optB88-vdW run on Sr (space group Im-3m) finished: volume = 51.5 Å³/atom; vs experiment: Sr (Fm-3m): volume 56.32 Å³/atom (diffraction)
DFT-PBEsol run on chalcopyrite copper aluminium ditelluride finished: volume = 26.8 Å³/atom